Calculated properties

MgSe (P63/mmc) / r2SCAN / energy of formation -1.46 eV/atom; vs experimental value: MgSe (NaCl type (B1), Fm-3m): formation enthalpy = -272 kJ/mol (298 K)
Cu$_6$FeNi$_8$ (P$\bar{3}$m1) / r2SCAN / energy of formation 0.01 eV/atom
CdGe$_{15}$Ni$_{16}$ (Pm) / r2SCAN / energy of formation -0.24 eV/atom
La$_4$Te$_3$ (I$\bar{4}$3d) / r2SCAN+rVV10 / energy of formation -1.55 eV/atom
O$_{18}$Si$_5$Sr$_6$Ti (C2) / r2SCAN+rVV10 / energy of formation -3.31 eV/atom
Ir$_4$Si$_4$Zr$_3$ (Immm) / LDA / energy of formation -1.05 eV/atom
Cs$_{24}$Se$_{36}$Th$_{11}$Ti (Cm) / HSEsol / energy of formation -1.70 eV/atom
SbSe$_2$Tl (C2/m) / r2SCAN+rVV10 / energy of formation -0.39 eV/atom
BN$_3$Zn$_3$ (P4/mmm) / r2SCAN / energy of formation -0.13 eV/atom
F$_5$W (P$\bar{1}$) / r2SCAN+rVV10 / energy of formation -2.77 eV/atom; vs experimental value: F5W (C2/m): formation enthalpy = -1457 kJ/mol, or -2.517 eV/atom (alkaline hydrolysis calorimetry)
Cd$_4$Mg$_5$P$_{20}$PdSi$_{10}$ (I$\bar{4}$) / r2SCAN / energy of formation -0.33 eV/atom
Br$_2$La$_2$O$_7$Ta$_2$ (C2/m) / r2SCAN / energy of formation -3.14 eV/atom
BiCuO$_2$ (P2$_1$/m) / r2SCAN+U+rVV10 / energy of formation -1.05 eV/atom
AsGaSi$_2$ (R3m) / r2SCAN+rVV10 / energy of formation -0.17 eV/atom
LaTe$_2$Tl (R$\bar{3}$m) / r2SCAN+rVV10 / energy of formation -1.32 eV/atom
Sr3Ca4Cd4Sb4Te5 (R-3m) / r2SCAN+rVV10 / energy of formation -1.28 eV/atom
Ho2Ti2O7 (Fd-3m), no spin / r2SCAN / energy of formation -3.67 eV/atom
BeNO$_4$PTh (P2$_1$/c) / r2SCAN / energy of formation -2.83 eV/atom
CsHf$_2$S$_{12}$Sc$_5$ (C2/m) / r2SCAN+rVV10 / energy of formation -2.08 eV/atom
AgAl$_2$GaS$_5$ (P2$_1$) / HSE06 / energy of formation -0.92 eV/atom
Gd$_7$O$_{20}$Ti$_5$ (Pm) / r2SCAN / energy of formation -3.58 eV/atom
Cs$_2$CuTe$_4$V (C2/c), spin polarization neglected / r2SCAN+rVV10 / energy of formation -0.77 eV/atom
BrPdSe (P4$_2$/mmc) / r2SCAN / energy of formation -0.42 eV/atom
B$_{10}$BiGe$_2$Sc$_7$ (P3m1) / r2SCAN / energy of formation -0.74 eV/atom
tetragonal Cu2AgAsSe4 (I-42m) / r2SCAN+rVV10 / energy of formation -0.15 eV/atom
Ca$_2$HfO$_4$ (Pbca) / HSE06 / energy of formation -3.30 eV/atom
MgO$_2$Rb$_2$ (P4$_2$/mbc) / HSE06 / energy of formation -1.54 eV/atom
AgPH2S (P21/c) / r2SCAN / energy of formation -0.12 eV/atom
As$_2$Ni$_2$Sm (I4/mmm) / r2SCAN / energy of formation -0.86 eV/atom
CuO$_6$V$_2$ (Cmce) / r2SCAN+rVV10 / energy of formation -2.06 eV/atom
Ag$_3$P$_6$Si$_3$Sn$_2$ (I$\bar{4}$3m) / r2SCAN+rVV10 / energy of formation -0.17 eV/atom
Ag$_{12}$Al$_5$B (Amm2) / r2SCAN / energy of formation 0.12 eV/atom